| compound | space group | case | theory | remark | volume [Å³ per atom] | expt. |
|---|---|---|---|---|---|---|
| Ni5Mn | P-62m, no. 189 | -1.5% (0001) biaxial strain | DFT-PBEsol | - | 10 | - |
| V2Cu2Se3S3 | Pm, no. 6 | - | rev-vdW-DF2 | - | 18 | - |
| Nb2Ta2C5 | Cm, no. 8 | +2.4% (001) biaxial strain | DFT-r2SCAN | - | 13 | - |
| AuCu3-type Pd3La | - | - | HSE12s | - | 19 | volume = 18.98 Å³/atom (diffraction) |
| GaCoCu2Se4 | Fmm2, no. 42 | FM configuration | AM05 | - | 21 | - |
| eta-Sn4Au | Ccce, no. 68 | - | DFT-PBEsol | - | 25 | Sn4Au (Aea2): volume = 24.84 Å³/atom (diffraction) |
| SnTeS4 | P2/m | - | r²SCAN+D3(BJ) | - | 24 | - |
| InZnAsSe | R3m, no. 160 | +3% (0001) biaxial strain | SevenNet-0 (machine-learned potential) | - | 28 | - |
| Al5CuAgRh | P3m1, no. 156 | - | DFT-r2SCAN | - | 15 | - |
| PdGeS | Pca21 | - | optPBE-vdW | - | 18 | - |
| WN | Pnma | - | MACE-MPA-0 (machine-learned potential) | doubtful | 10 | WN (P-6m2): volume = 10.23 Å³/atom (diffraction) |
| SrMnIrAs2 | F222 | -1.6% uniaxial strain along [001] | optPBE-vdW | - | 20 | - |
| RhCoMnHf | F-43m, no. 216 | - | MACE-MPA-0 (machine-learned potential) | - | 15 | - |
| Ti2C | P-3m1, no. 164 | - | DFT-PBEsol | - | 13 | - |
| ZnPbMg2Te4 | Cm, no. 8 | - | vdW-DF-cx | doubtful: this method may have relaxed the cell to another structure than the given one | 32 | - |
| NiCo4 | Immm, no. 71 | -2% (100) biaxial strain | PET-OMat-S (machine-learned potential) | - | 10 | - |